Computed values

ordered Cd₀.₅Zn₀.₅S [R3m], (10-10) plane strained biaxially by -1.5% / PET-OMat-S (machine-learned potential) / lowest optical phonon frequency at Γ (imaginary shown as negative) 51.82 1/cm
ordered W₀.₅Mo₀.₅Te₂, 2D form / PBE+SOC / valence band maximum below the vacuum level 4.58 eV
GaSBr, 2D form / PW91 / valence band maximum below the vacuum level 6.48 eV
ZrSnSe₄, 2D form, +1.2% in-plane uniaxial strain perpendicular to the shortest lattice vector / SevenNet-0 (machine-learned potential) / E(ε) − E(0) 0.551 meV atom⁻¹ / uniaxial stress (tension positive) 0.347 N/m
LaZnSbS [P4/nmm], (100) plane strained biaxially by -4.5% / DFT (r2SCAN) / cell parameter along the c axis 9.130 Å / ρ 6.006 g/cm^3 / mean nearest-neighbour (NN) spacing 2.730 Å / smallest first-neighbour distance of sulfur 2.788 Å / longest S–X distance (X = first-shell neighbor) 2.826 Å / strain component in the direction normal to (100) 5.957 %
ordered Sc₀.₅In₀.₅N [P4/mmm] / PW91 / formation energy from the elements -0.76 eV/atom
hexagonal-diamond Ge [P6₃/mmc], (0001) plane strained biaxially by -0.75% / DFT (PBEsol) / mean atomic volume 22.7 Å³/atom [experiment: unstrained Ge (Fd-3m): volume = 22.63 Å³/atom (298 K, diffraction)]
Ba₂Ca₃As₂O₂ [I4/mmm] / DFT (PBEsol) / harmonic mean of the directional hole effective masses 0.839 m₀ / modulus of rigidity (Hill average) 29.32 GPa / polycrystalline Young's modulus (Hill) 73.19 GPa / c11 103.5 GPa / c12 43.80 GPa
NbTi3Si8 [Pmm2], +2% uniaxial strain along [100] / DFT (PBEsol) / E(ε) − E(0) 3.735 meV atom⁻¹ / uniaxial normal stress (compression negative) 4.436 GPa
LuLaIr₆B₄ [P6/mmm] / DFT (PBE) / formation energy from the elements -0.65 eV/atom
Ge₃N₄ [I-43d] / HSE06@PBE / calculated smallest direct gap 2.885 eV
double perovskite Ba₂CaIrO₆, +0.8% [001] uniaxial strain / DFT (PBE) (remark: not the ground state) / ρ 6.610 g/cm^3 / mean nearest-neighbour (NN) spacing 2.189 Å / smallest first-neighbour distance of calcium 2.271 Å / longest Ca–X distance (X = first-shell neighbor) 2.301 Å / mean strain normal to the load axis -0.172 %